C10H2Cl4F3NO2 (P-1): calculated and measured properties

Volume. Calculations give 13.53 Å³/atom with r2SCAN+rVV10. In the lab it is 14.04 Å³/atom (113 K, diffraction).